| Compound | Space group | System | Method | Remark | Result | experiment |
|---|---|---|---|---|---|---|
| BiYOS2 | Ima2 | - | mBEEF | - | mean electron effective mass 0.27 electron masses | - |
| ZnAg2Hf | Fm-3m | - | rVV10 | - | volume 18.1 Å³ per atom | - |
| SnSi3CGe3 | Amm2 | - | DFT-LDA | doubtful: it includes the strain energy of another functional's geometry | formation energy 0.38 eV per atom | - |
| SrNi2Si | Pmmn | - | HSE | - | volume 18.3 Å³ per atom | - |
| Pt3Ba | R-3m | [11-20] axis strained uniaxially by -4.5% | HSE12 | - | theoretical band gap 0.00 eV | - |
| AlSc4N5 | I4/m | - | PET-OMAD-S (machine-learned potential) | - | lowest optical phonon at the zone centre (negative if imaginary) 108.3 cm⁻¹ | - |
| Pd5NiV2 | I4/mmm | - | SevenNet-l3i5 (machine-learned potential) | - | lowest optical phonon at the zone centre (negative if imaginary) -64.06 cm⁻¹ | - |
| Hf2InC MAX phase | P63/mmc | at 8 GPa | WC | - | density of states within about 0.2 eV of the Fermi level 0.245 states/eV per atom | - |
| Bi3RuCo5Mn3 | Imm2 | - | MACE-MPA-0 (machine-learned potential) | - | transverse speed of sound in a polycrystal 2.176 km/s; elastic Debye temperature 296.1 K | - |
| ZnTi3N | P63/mmc | - | GGA-PBEsol | - | resistivity at 300 K 21.9 μΩ cm | - |
| Al2Ga3N2P3 | I-4m2 | - | r²SCAN | - | hole mass (harmonic mean over directions) 0.277 m_e | - |
| WCr2 | Fd-3m | - | r²SCAN | - | density 12.36 g/cm³; mean distance to the nearest neighbour 2.529 Å; lattice constant a 6.764 Å; mean distance from the W site to its 16 nearest neighbours 2.835 Å | - |
| Mg2AuCu | Fm-3m | - | DFT-LDA | - | density of states within about 0.2 eV of the Fermi level 0.273 states/eV per atom; mean Fermi velocity 12.14 10⁵ m/s; shear modulus (Hill average) 34.65 GPa; Young's modulus (Hill average) 92.75 GPa; elastic constant C11 111.1 GPa; elastic constant C12 87.86 GPa | - |
| AlB5N6 | P3m1 | at 5 GPa | HSE06+BSE | - | binding energy of the lowest direct exciton 0.803 eV; energy of the lowest bright exciton 5.473 eV; refractive index at 589 nm with excitons 2.203 | - |
| Ca2Mg2Au4AlGa | C222 | -4.5% biaxial strain in the (010) plane | SCAN | doubtful | density of states within about 0.2 eV of the Fermi level 0.426 states/eV per atom | - |
| GeBi4STe6 | P-3m1 | - | r2SCAN+rVV10 | - | volume 32.1 Å³ per atom | - |
| HfCuSn | F-43m | - | PET-OMat-S (machine-learned potential) | - | volume 19.8 Å³ per atom | - |
| Pt2TiSe4Te2 | P-3m1 | - | rVV10 | - | volume 24.0 Å³ per atom | - |
| TaTi2Si2 | P4/mbm | - | HSE | - | bulk modulus 181 GPa | - |
| Si7C | P-4m2 | +0.5% biaxial strain parallel to (001) | r²SCAN | - | lattice constant a 3.667 Å; lattice constant c 10.39 Å; density 2.479 g/cm³; mean distance to the nearest neighbour 2.222 Å; shortest distance from Si to its first shell of neighbours 2.082 Å; longest distance from Si to its first shell of neighbours 2.311 Å | - |
| WMo2 | P-1 | +3% biaxial strain in the (010) plane, other dimensions held | GGA-PBEsol | - | density of states within about 0.2 eV of the Fermi level 0.596 states/eV per atom; energy relative to the unstrained cell 54.07 meV/atom; mean in-plane stress, positive in tension 17.38 GPa | - |
| alpha-gallia | - | - | r²SCAN | - | static dielectric constant 14.2 | Ga2O3 (alpha, corundum, R-3c): static permittivity = 12.14 (film, in the basal plane, 300 K, infrared ellipsometry with LST relation) |
| Be2Ge2P3Bi | C2 | - | PET-OMat-S (machine-learned potential) | - | shear modulus (Hill average) 45.28 GPa; Young's modulus (Hill average) 111.0 GPa; Poisson's ratio (Hill average) 0.226; longitudinal speed of sound in a polycrystal 5.157 km/s; transverse speed of sound in a polycrystal 3.068 km/s; elastic Debye temperature 372.1 K | - |
| HfMo2Si2C5 | P3m1 | - | vdW-DF-cx | - | density of states within about 0.2 eV of the Fermi level 0.369 states/eV per atom | - |
| GaInCdSe2Te2 | C2 | at 2 GPa | GGA-PBEsol | without LO-TO splitting | highest zone-center phonon frequency 242 cm⁻¹ | - |
| Pt8MoCrV2 | Fmmm | - | GAM | not the ground state; doubtful | net magnetic moment 0.14 μB per atom | - |
| B3PAsSb | P3m1 | [0001] axis strained uniaxially by -0.8% | MACE-MPA-0 (machine-learned potential) | - | energy relative to the unstrained cell 0.679 meV/atom; uniaxial stress, positive in tension -1.876 GPa | - |
| α-Bi2O3 | P21/c | -0.8% biaxial strain in the (001) plane | HSE | - | theoretical band gap 3.35 eV | unstrained Bi2O3 (α, monoclinic, P21/c): band gap = 2.85 eV |
| Bi2TlO4F | C2/m | - | B1WC | - | theoretical band gap 2.66 eV | - |
| In2TeS4 | C2/m | - | r2SCAN+D3(BJ) | - | lowest optical phonon at the zone centre (negative if imaginary) -62.94 cm⁻¹ | - |
| In4GaP4As | I-4m2 | - | DFT-LDA | without LO-TO splitting | highest zone-center phonon frequency 343 cm⁻¹ | - |
| Al2CuRh3 | P4/mmm | - | MACE-MPA-0 (machine-learned potential) | - | lowest optical phonon at the zone centre (negative if imaginary) 109.6 cm⁻¹ | - |